At the r2SCAN+D3(BJ)-ATM level, BeSe2 (Pa-3, No. 205) (remark: doubtful) shows an ε_s of 26.

At the SevenNet-l3i5 (machine-learned potential) level, L12 VIr3 (-1.5% [001] uniaxial strain) shows an average volume per atom of 14 A^3/atom. Measurements on unstrained VIr3 (Pm-3m) find a volume of 13.85 Å³/atom (diffraction).